DFT results

| Crystal | Symmetry | Case | Functional | Remark | Result | observed |
|---|---|---|---|---|---|---|
| trigonal Zn4Cd4S7Se | P3m1 | - | PET-OMat-S+D3(BJ) (machine-learned potential) | without LO-TO splitting | highest phonon wavenumber at q = 0 (without LO–TO splitting) 336 cm⁻¹ | - |
| cubic Fe5Ti | F-43m | pressure: 5 GPa | CHGNet 0.3.0 (machine-learned potential) | without LO-TO splitting | highest phonon wavenumber at q = 0 (without LO–TO splitting) 375 cm⁻¹ | - |
| w-indium nitride | - | +3% shear, axes [1-100] and [0001] | DFT (r2SCAN) | - | lowest q = 0 optical phonon frequency ν_opt (minus sign if imaginary) 86.93 cm⁻¹ | - |
| Sr2PtO4 | Cmmm | on the lattice of Ca2PtO4 | B1WC | - | computed minimum vertical band gap 2.684 eV | - |
| tetragonal PtMnO4 | I41md | - | DFT-PBEsol | not the ground state; without LO-TO splitting | highest phonon wavenumber at q = 0 (without LO–TO splitting) 769 cm⁻¹ | - |
| orthorhombic CuLi4NI2 | Immm | - | DFT-PBEsol | doubtful | static εr 9.1 | - |
| CuInGeO4 | I-4 | - | hybrid DFT (HSE06) | - | atomic volume 15.0 Å3/atom | - |
| triclinic ScLu2YO6 | P1 | - | optB88-vdW | - | conduction-band effective mass 0.53 mₑ | - |
| tetragonal PdPtCuTa | I-4m2 | - | DFT (LDA) | - | atomic volume 14.2 Å3/atom | - |
| Cs2KCo3Se6 | C2/m | +1.2% biaxial strain in the (100) plane | hybrid DFT (HSE06) | - | atomic volume 23.2 Å3/atom | - |
| 2H-tungsten diselenide | - | +2.25% biaxial strain parallel to (0001) | r2SCAN+D3(BJ) | - | atomic volume 21.3 Å3/atom | unstrained WSe2 (P63/mmc): volume 20.15 Å³/atom (diffraction) |
| hexagonal Ca4N2ClI | P-6m2 | -3% axial strain in the [11-20] direction | DFT (LDA) | - | strain energy 7.376 meV atom⁻¹; uniaxial stress (tension positive) -4.115 GPa | - |
| monoclinic Ta2O5 (tantalum pentoxide) | C2/m | pressure: 9 GPa | B1WC | - | computed minimum vertical band gap 3.463 eV | Ta2O5 (Amm2) at ambient pressure: band gap 4.0 eV (powder, diffuse reflectance) |
| monoclinic Bi2Ag2RbNa2K | Pm | - | DFT (r2SCAN) | - | D_calc 5.041 g cm⁻³; avg. NN distance rNN 3.152 Å; lattice parameter a 6.482 Å; unit cell dimension b 6.183 Å; unit-cell parameter c 6.771 Å; lattice angle β of the conventional cell 102.5 ° | - |
| monoclinic indium germanate | - | - | SCAN+rVV10 | - | computed electronic band gap 2.63 eV | band gap 4.43 eV |
| C2F4 | P21/c | at 2 GPa | HSE06+D3 | - | lowest q = 0 optical phonon frequency ν_opt (minus sign if imaginary) 67.03 cm⁻¹ | - |
| monoclinic SnCsFBr2 | P21/m | pressure: 1.5 GPa | HSE03+SOC | - | atomic volume 30.0 Å3/atom | - |
| orthorhombic GaInPSb | Pmm2 | +3% axial strain in the [100] direction | CHGNet 0.3.0 (machine-learned potential) | doubtful: it relaxed to a cell whose proportions differ from the given one's by over 8% | strain energy 1.399 meV atom⁻¹; uniaxial stress (tension positive) 0.514 GPa | - |
| monoclinic ScNbO4 (scandium niobate) | P21/c | - | DFT (r2SCAN) | - | E_form -3.33 eV atom⁻¹ | - |
| orthorhombic Ga3InPSb3 | Pmm2 | constrained to the InAl3PSb3 lattice | OFR2 | doubtful: the gap is so narrow that the bands may be crossed or inverted | computed minimum vertical band gap 0.031 eV | - |
| trigonal InSrGeH | P3m1 | - | hybrid DFT (HSE06) | - | atomic volume 22.0 Å3/atom | - |
| tetragonal AgCu5Pt2 | I4/mmm | - | r2SCAN+D3(BJ)-ATM+SOC | - | E_form -0.06 eV atom⁻¹ | - |
| trigonal In2MgPd3 | P-3m1 | - | AM05 | - | atomic volume 16.8 Å3/atom | - |
| cubic IrNaCs2O6 | Fm-3m | - | DFT-PBEsol | - | G_Hill 22.77 GPa; E_Hill 58.14 GPa; c11 67.08 GPa; c12 31.56 GPa; c44 26.89 GPa | - |